Calculated properties

CoCu (space group P6₃/mmc) by DFT-r2SCAN => average volume per atom 11.3 Å3/atom
ordered Cd₀.₅Hg₀.₅S (space group Pmn2₁) by Stillinger-Weber (force field) => average volume per atom 25.0 Å3/atom
ordered Sn₀.₂₅Si₀.₇₅O₂ (space group C2) by DFT (LDA) => average volume per atom 13.5 Å3/atom
OsSbS (space group P2₁/c), +4.5% uniaxial strain parallel to [100] by DFT-PBEsol => average volume per atom 18.8 Å3/atom
Cu₂PbGeSe₄ (space group I4̄) by PET-OMAD-S (machine-learned potential) => average volume per atom 24.7 Å3/atom
NiTiO3 (space group R3c), +1% biaxial strain in the (0001) plane by rigid-ion Morse (force field) => average volume per atom 10.3 Å3/atom; vs experiment: unstrained NiTiO3 (R-3): volume 10.11 Å³/atom (diffraction)
LaYN₂ (space group P4/mmm) by WC => average volume per atom 16.5 Å3/atom
ordered W₀.₂₅Mo₀.₇₅Si₂ (space group C2/m), +0.8% isotropic strain within the (001) plane by SevenNet-l3i5 (machine-learned potential) => average volume per atom 13.7 Å3/atom
ordered Hf₀.₅Zr₀.₅MoN₂ (space group Pmm2), -2% isotropic strain within the (001) plane by SevenNet-0 (machine-learned potential) => average volume per atom 10.9 Å3/atom
cubic LaAlO₃, -1.5% uniaxial strain parallel to [110] by MACE-MPA-0 (machine-learned potential) => average volume per atom 11.0 Å3/atom; vs experiment: unstrained LaAlO3 (Pm-3m): volume 11.08 Å³/atom (diffraction)
AgBiNCl (space group R3m) by rev-vdW-DF2 => average volume per atom 19.5 Å3/atom
Pt (space group Fm-3m) by TPSS => average volume per atom 15.3 Å3/atom; vs experiment: volume 15.08 Å³/atom (diffraction)
RuRh₂CoAl₄ (space group P4mm), -1.5% isotropic strain within the (001) plane by MACE-MPA-0 (machine-learned potential) => average volume per atom 12.9 Å3/atom
TiRuNi₂Si₈ (space group Cmmm), at 16 GPa by DFT-PBEsol => average volume per atom 12.9 Å3/atom
ordered W₀.₅Mo₀.₅Al₅ (space group P312), +2% isotropic strain within the (0001) plane by PET-OMAD-S (machine-learned potential) => average volume per atom 15.6 Å3/atom
Hg4SeTe3 (space group I-42m) by DFT-r2SCAN => average volume per atom 34.0 Å3/atom
BaCdSb₂ (space group I4/mmm), -1.5% isotropic strain within the (001) plane by DFT-PBEsol => average volume per atom 30.2 Å3/atom
Zn2SnGeO6 (space group R3) by rigid-ion Morse (force field) => average volume per atom 10.2 Å3/atom
Pb₂P₂O₇ (space group P2₁/c), +4.5% isotropic strain within the (001) plane by DFT-PBEsol => average volume per atom 16.9 Å3/atom; vs experiment: unstrained Pb2P2O7 (P-1): volume 13.86 Å³/atom (diffraction)
BiSbO₄ (space group Cmmm) by PET-MAD-S 1.6 (machine-learned potential) => average volume per atom 14.3 Å3/atom; vs experiment: BiSbO4 (C2/c): volume 12.86 Å³/atom (293 K, diffraction)
anatase-type SnO2 (space group I41/amd) by DFT-r2SCAN => average volume per atom 13.7 Å3/atom; vs experiment: SnO2 (P42/mnm): volume 11.91 Å³/atom (diffraction)
In2Al5P2Sb5 (space group Cm) by DFT-PBEsol => average volume per atom 27.7 Å3/atom
Cd₂AuAg (space group Fm3̄m) by DFT (LDA) => average volume per atom 17.5 Å3/atom; vs experiment: volume 18.35 Å³/atom (diffraction)
cubic perovskite SrTiO₃, +0.8% isotropic strain within the (001) plane by DFT-PBE => average volume per atom 12.4 Å3/atom; vs experiment: unstrained SrTiO3 (Pm-3m): volume 11.85 Å³/atom (diffraction)
Ti2GaAl (space group Cmmm), -0.75% biaxial strain in the (100) plane by PET-OMat-S (machine-learned potential) => average volume per atom 15.8 Å3/atom
CoAl3 (space group P4/mmm), +2.4% biaxial strain in the (001) plane by r²SCAN+rVV10 => average volume per atom 14.0 Å3/atom
Ba₃SnTa₂O₉ (space group P3̄m1) by DFT-PBEsol => average volume per atom 15.3 Å3/atom
Pb₃SnTi₂O₉ (space group P4mm), -1.5% isotropic strain within the (001) plane by DFT-PBEsol => average volume per atom 13.1 Å3/atom
GeSi4 (space group Cm), +0.5% biaxial strain in the (100) plane by PET-OMat-S (machine-learned potential) => average volume per atom 21.1 Å3/atom
KInHf2Se6 (space group Amm2), at 4 GPa by DFT-PBEsol (remark: doubtful: the cell's symmetry or starting geometry may have kept it from a lower structure) => average volume per atom 26.0 Å3/atom
LaRhSn (space group P-62m) by PET-OMat-S (machine-learned potential) => average volume per atom 23.3 Å3/atom
Ba2SnTiO6 (space group Amm2), +0.5% uniaxial strain along [001] by rigid-ion Morse (force field) (remark: doubtful) => average volume per atom 13.5 Å3/atom